Simulation summary

HSE06 hybrid DFT predicts that KBaAs (#216) has a calculated minimum direct band gap of 1.95 eV. r2SCAN+rVV10 gives TlAl4As3S2 (I41md) a calculated minimum direct band gap of 1.41 eV. HSE06 hybrid DFT gives neodymium magnesium titanate (Nd2MgTiO6) (#148) (remark: 4f levels left out) a calculated minimum direct band gap of 4.99 eV. HSE06 hybrid DFT predicts that NaLaSiSe4 (#82) has a calculated minimum direct band gap of 2.14 eV. HSE06+D3 predicts that Zn2P2SeS5 (#12) has a calculated minimum direct band gap of 3.23 eV, a calculated density of 3.68 g/cm3 and a ΔE vs. competing phases of 5 meV per atom. HSE06 hybrid DFT gives rhombohedral BiAlO3 (R3c) a calculated minimum direct band gap of 4.11 eV. HSE06 hybrid DFT gives GaAlO3 (#33) a calculated minimum direct band gap of 5.44 eV. Experimentally, GaAlO3 (alloy, R-3c) has a band gap of 6.45 eV (film, XPS energy-loss onset). r2SCAN+rVV10 gives Na4SnO3 (#9) a calculated minimum direct band gap of 2.22 eV. HSE06 hybrid DFT predicts that Ce4H(NH2)3N4 (#8) has a calculated minimum direct band gap of 2.61 eV. HSE06 hybrid DFT gives rubidium hydroxide (RbOH) (#36) a calculated minimum direct band gap of 5.32 eV. HSE06 hybrid DFT predicts that K2PbP4O12 (#82) has a calculated minimum direct band gap of 6.82 eV. HSE06 hybrid DFT predicts that Ba3ZrTi2O9 (#164) has a calculated minimum direct band gap of 3.79 eV. HSE06 hybrid DFT predicts that CuAlSiTe4 (I-4) has a calculated minimum direct band gap of 2.09 eV. HSE06 hybrid DFT predicts that La2TeS2 (#62) has a calculated minimum direct band gap of 0.84 eV. HSE06 hybrid DFT predicts that Rb2ScInO4 (#10) has a calculated minimum direct band gap of 4.52 eV. HSE06 hybrid DFT predicts that Zn5TeSe4 (#160) has a calculated minimum direct band gap of 1.49 eV. vdW-DF3-opt2 gives defect chalcopyrite HgAl2Te4 a calculated minimum direct band gap of 1.09 eV. HSE06+D3 gives baddeleyite-type scandium oxyfluoride a calculated minimum direct band gap of 6.62 eV, a calculated density of 3.95 g/cm3 and a ΔE vs. competing phases of -24 meV per atom. HSE06 hybrid DFT gives CsNa2BO3 (#59) a calculated minimum direct band gap of 5.27 eV. r2SCAN meta-GGA predicts that grossite calcium dialuminate has a calculated minimum direct band gap of 4.77 eV. HSE06 hybrid DFT predicts that NaSrAs (#189) has a calculated minimum direct band gap of 1.60 eV. HSE06 hybrid DFT predicts that CaBiO2Cl (#63) has a calculated minimum direct band gap of 4.88 eV. r2SCAN+rVV10 predicts that K2HfI6 (#148) has a calculated minimum direct band gap of 2.55 eV. HSE06 hybrid DFT predicts that thallium metaphosphate (TlPO3) (#14) has a calculated minimum direct band gap of 5.27 eV.